We ran PBEsol on the Cr-W-Mn-Rh compound CrWMn2Rh12 (#139) and found that its volume is 13.4 Å³ per atom.

We ran PBEsol on BaSr2CaHf2Ti2O12 (R3m) and found that its volume is 12.9 Å³ per atom.

When HfTi5C4 (P3m1) is calculated with r2SCAN+D3(BJ)-ATM, the volume is 12.6 Å³ per atom.

When manganese iron germanide (MnFeGe) (#194) is calculated with r2SCAN (remark: doubtful), the volume is 13.3 Å³ per atom.

When the Hg-Al compound Hg5Al2 (#139) (under an applied pressure of 2.5 GPa) is calculated with r2SCAN, the volume is 21.0 Å³ per atom.

When Ti3Ru4Ni2Al3 (P-3m1) is calculated with PBEsol, the volume is 13.3 Å³ per atom.

We ran r2SCAN on LiAs3O8 (#12) and found that its volume is 11.5 Å³ per atom.

When Ga5As2Sb3 (R3m) (+1.5% biaxial strain in the (0001) plane) is calculated with vdW-DF, the volume is 30.4 Å³ per atom.

We ran r2SCAN on HfGe3O8 (#2) (P-1 ordered phase, 46% dissimilar pairs) and found that its volume is 9.9 Å³ per atom.

We ran r2SCAN+D3(BJ)-ATM on C14H16Cl2N2O6 (P-1) and found that its volume is 9.5 Å³ per atom. Experimentally, it has a volume of 9.91 Å³/atom (180 K, diffraction).

We ran optB88-vdW on C13H16Ru (#2) (under an applied pressure of 6 GPa) and found that its volume is 6.8 Å³ per atom. As measured, C13H16Ru (P-1) at ambient pressure has a volume of 8.54 Å³/atom (100 K, diffraction).

We ran PBEsol on copper niobium vanadium oxide (Cu2NbVO6) (#146) (ε_[0001] = -3%, uniaxial) and found that its volume is 10.2 Å³ per atom.